DFT results

According to DFT (r2SCAN), AlCu (P2₁/m) has an electrical resistivity at 300 K of 5 μΩ·cm. As measured, AlCu (C2/m) has a resistivity of 8.7 μΩ cm (295 K).

At the DFT (PBEsol) level, BaZnAl₃ (I4mm) shows an electrical resistivity at 300 K of 19 μΩ·cm.

At the DFT (r2SCAN) level, NbTiSi₂ (Amm2) shows an electrical resistivity at 300 K of 27 μΩ·cm.

According to DFT (PBEsol), ZrTa₅Pt₂ (P-4m2) has an electrical resistivity at 300 K of 107 μΩ·cm.

According to DFT (PBEsol), BaPd2Ag4 (I4/mmm) has an electrical resistivity at 300 K of 17 μΩ·cm.

At the DFT (PBEsol) level, VMo2N3 (R32) shows an electrical resistivity at 300 K of 12 μΩ·cm.

At the DFT (PBEsol) level, ordered Nb₀.₅Ta₀.₅C (P4mm) shows an electrical resistivity at 300 K of 18 μΩ·cm.

According to DFT (r2SCAN), NiAgTe (P4/nmm) has an electrical resistivity at 300 K of 48 μΩ·cm.

According to DFT (r2SCAN), WTaGe₂Si₂ (Amm2) has an electrical resistivity at 300 K of 14 μΩ·cm.

According to DFT (PBEsol), MoWAl (I4mm) has an electrical resistivity at 300 K of 44 μΩ·cm.

According to DFT (PBEsol), CuNiSb (P4/nmm) (fixed RhNiSb cell) has an electrical resistivity at 300 K of 17 μΩ·cm.

At the DFT (r2SCAN) level, SrMgZn₄ (P6/mmm) shows an electrical resistivity at 300 K of 10 μΩ·cm.

According to DFT (r2SCAN), ordered Zr₀.₅Hf₀.₅Ga₃ (P4/mmm) has an electrical resistivity at 300 K of 14 μΩ·cm.

At the DFT (r2SCAN) level, HfWB₂ (Amm2) shows an electrical resistivity at 300 K of 16 μΩ·cm.

According to DFT (PBEsol), Ca2AuCu3 (Cm) (on the lattice of Ca2AuZn3) has an electrical resistivity at 300 K of 11 μΩ·cm.

At the DFT (r2SCAN) level, Y₂Cu₃Ga (Cm) shows an electrical resistivity at 300 K of 53 μΩ·cm.

At the DFT (r2SCAN) level, Zr3N (R-3c) shows an electrical resistivity at 300 K of 67 μΩ·cm.

At the DFT (r2SCAN) level, Sc₂AgSi₂ (P4/mbm) shows an electrical resistivity at 300 K of 34 μΩ·cm.

According to DFT (PBEsol), HfRh₆Ga (P4/mmm) has an electrical resistivity at 300 K of 23 μΩ·cm.

At the DFT (PBEsol) level, ordered Ta₁.₅Nb₀.₅Mo (P4/mmm) shows an electrical resistivity at 300 K of 11 μΩ·cm.

At the DFT (PBEsol) level, VWCN (Pmn2₁) (remark: doubtful) shows an electrical resistivity at 300 K of 18 μΩ·cm.

According to DFT (r2SCAN), CdCu₆Si (P-6m2) has an electrical resistivity at 300 K of 9 μΩ·cm.

According to DFT (PBEsol), Mo₂Ru₃Al₂Rh (Amm2) has an electrical resistivity at 300 K of 39 μΩ·cm.

According to DFT (r2SCAN), CaPdNiP₂ (I-4m2) has an electrical resistivity at 300 K of 19 μΩ·cm.

At the DFT (r2SCAN) level, ordered Hf₀.₅Zr₀.₅AgCuAl (P-4m2) (fixed HfZrPd₂Cu₂Al₂ cell) shows an electrical resistivity at 300 K of 21 μΩ·cm.

At the DFT (PBEsol) level, InBSb₂ (P-4m2) (remark: doubtful) shows an electrical resistivity at 300 K of 92 μΩ·cm.

At the DFT (PBEsol) level, Zr₂TiVN₄ (P3m1) shows an electrical resistivity at 300 K of 55 μΩ·cm.

At the DFT (PBEsol) level, LaPtSb (P3m1) shows an electrical resistivity at 300 K of 45 μΩ·cm.

According to DFT (PBEsol), β-Nb2C (P-31m) has an electrical resistivity at 300 K of 34 μΩ·cm. Measurements on Nb2C (hcp, P63/mmc) find a resistivity of 65 μΩ cm (298 K).

According to DFT (PBEsol), Sc₃Ga₄Si₂ (P-62m) has an electrical resistivity at 300 K of 39 μΩ·cm.

At the DFT (r2SCAN) level, Zr₂CS MAX phase (P6₃/mmc) ((10-10)-plane biaxial strain: -1.5%) shows an electrical resistivity at 300 K of 17 μΩ·cm. Experiment gives unstrained Zr2CS (211 MAX phase, hexagonal, P63/mmc) a resistivity of 176 μΩ cm (ceramic, 99.2% dense, 293.15 K, four-probe).

At the DFT (PBEsol) level, h-TiAl₂ shows an electrical resistivity at 300 K of 18 μΩ·cm.